Calculated properties

[r²SCAN+rVV10] RbTlPdI₄ (Pmmm), (010)-oriented surface, against: TiO2 (remark: about 0.5 eV more on a face of like energy): semilocal ionisation energy = 5.31 eV, semilocal electron affinity = 4.37 eV
[r2SCAN] Sr₃NiCu₂ (Cmcm): volume = 27.4 Å³/atom
[PBEsol] K3Sc7Zr3Se15 (Cm): formation energy = -1.59 eV/atom
[r2SCAN] ZrZnGa₂ (P4/mmm): bulk modulus = 112 GPa
[HSE06] BiMg₈RhSn₁₄O₄₀ (Pm): density = 5.64 g/cm³
[r2SCAN] GeO₂ (Pnma): volume = 10.1 Å³/atom [measured: GeO2 (P42/mnm): volume = 9.23 Å³/atom (diffraction)]
[r2SCAN] GeSi3H2Cl2 (Pm): formation energy = -0.37 eV/atom
[r2SCAN] Zr₂GeSiSe₂ (P4̄m2): density = 6.45 g/cm³, energy above competing phases = 5 meV/atom, cohesive energy = 5.35 eV/atom, states at Fermi level = 0.10 per eV per atom
[r²SCAN+rVV10] Sn(BF4)2 (C2/m): magnetic moment = 0.00 μB/atom
[r2SCAN] ZnHfN₂ (P3m1), (112̄0)-oriented surface: adsorption energy of C by r2SCAN = 2.78 eV
[r²SCAN+rVV10] NaMg₂Al₂SbTe₄ (C2): formation energy = -0.72 eV/atom
[r2SCAN] SnMoO4 (P213), (110) surface: surface energy = 0.26 J/m2
[RPBE] YPd₆O₈ (Fm3̄m), (111)-oriented surface, slab: large: adsorption energy of NH3 by RPBE = -0.75 eV
[r2SCAN] Cu₃Zn₂TaO₆ (C2/m): shear modulus = 42 GPa, Young's modulus = 114 GPa
[HSE06] Ba₄AsTe₂Br (R3̄m): computed least direct gap = 0.79 eV, computed band gap with spin-orbit coupling = 0.75 eV
[r²SCAN+U] NbWO₅ (C2/m): largest atomic moment = 0.35 μB, magnetisation = 0.00 T, lead of parallel spins over the best other order = -1 meV per magnetic atom
[r2SCAN] CaHg₂O₂ (Cmc2₁): density = 8.36 g/cm³, cohesive energy = 3.25 eV/atom
[r2SCAN] SrLaAlTiO₆ (F4̄3m), (210)-oriented surface: surface energy = 1.71 J/m2
[r2SCAN] Cr₄ZrN₅ (C2/m), (311̄)-oriented surface: work function = 3.38 eV
[r2SCAN] CsSc2ZrSbTe3 (R3m): magnetic moment = 0.00 μB/atom
[r2SCAN] Be4MoN4 (P63mc): density = 4.51 g/cm³, energy above competing phases = 21 meV/atom, cohesive energy = 5.49 eV/atom
[HSE06] tetragonal TlInSe₂: computed band gap = 1.11 eV [measured: band gap = 1.12 eV (thermal gap from electrical transport)]
[r²SCAN+rVV10] Ga₅As₃S₃ (Pna2₁), (210)-oriented surface: surface energy = 0.66 J/m2
[r2SCAN] Cu₂VO₄ (I4₁/amd), (101)-oriented surface: work function = 5.23 eV
[r²SCAN+rVV10] La₂GaN₃ (C2/c): bulk modulus = 137 GPa
[r2SCAN] In2WO6 (P212121): bulk modulus = 166 GPa
[PBEsol] CsYCu2OI4 (Pmma): magnetic moment = 0.00 μB/atom
[HSE06] Dy(CN₂)F (Cmcm) (remark: 4f levels left out): computed least direct gap = 4.08 eV, computed band gap with spin-orbit coupling = 4.06 eV
[r2SCAN] ZnSc3Ga5TiO15 (C2/m): static dielectric constant = 31.3
[r²SCANh] half-Heusler DyPdSb (remark: 4f levels left out): computed band gap = 0.60 eV
[r²SCAN+rVV10] KLi₃In₄Te₈ (P4̄), (102)-oriented surface: surface energy = 0.36 J/m2
[G0W0 from r²SCAN, with the vacuum from r²SCAN] Na₂Th₈(CN₂)₅N₈ (R3̄m), (0001)-oriented surface: electron affinity by G0W0 = -0.41 eV, ionisation energy by G0W0 at the most stable face = 2.63 eV